Calculated properties

crystal & symmetry & case & method & theoretical band gap [eV] & experiment \\
\hline
InGa4Al & C2/m & (100) surface, 13.5 Å film & HSE06 & 0.00 & - \\
PbAl$_{2}$TiO$_{6}$ (lead aluminum titanium oxide) & C2/c & (001) slab, d$_{slab}$ = 5.5 Å & GGA-PBEsol & 3.02 & - \\
BaSrCl4 & R-3m & (11-20) surface, 5.0 Å film & PBEsol+D3(BJ) & 4.95 & - \\
intermetallic CoNi$_{5}$ & Cmmm & - & HSE06 & 0.00 & - \\
intermetallic NbNiCuAl & F$\bar{4}$3m & (110) slab, d$_{slab}$ = 10.6 Å & r2SCAN+rVV10 & 0.00 & - \\
Mo2 S3 Se1 & Pmc2$_{1}$ & 2D sheet, 4L & LDA & 0.39 & Mo2 S3 Se1 (alloy, P63/mmc): optical gap 1.79 eV (1 layer, photoluminescence) \\
NiAs-type IrSn & P63/mmc & - & HSE06 & 0.00 & - \\
intermetallic LaPdSn$_{2}$ & Cmcm & - & HSE06 & 0.00 & - \\
intermetallic MgFe$_{4}$Rh$_{5}$ & P4/mmm & (110) slab, d$_{slab}$ = 4.2 Å & HSE06 & 0.00 & - \\
Ta4Mo & I4/mmm & (001) surface, 8.2 Å film & PBEsol+DMFT & 0.00 & - \\
intermetallic TiPt$_{3}$Cu$_{2}$ & P2/m & - & HSE06 & 0.00 & - \\
intermetallic Ta$_{2}$Mo & I4/mmm & - & HSE06 & 0.00 & - \\
Ta5RhPt4 & P4/mmm & (101) surface, 8.3 Å film & HSE06 & 0.00 & - \\
La4ZnAl2 & R-3m & (10-11) surface, 13.4 Å film & HISS & 0.00 & - \\
MgHg2ZnSe4 & I-42m & - & HSE12s & 1.33 & - \\
In2 Mg1 N6 Si2 Zn1 & P1 & - & HSE06 & 3.13 & - \\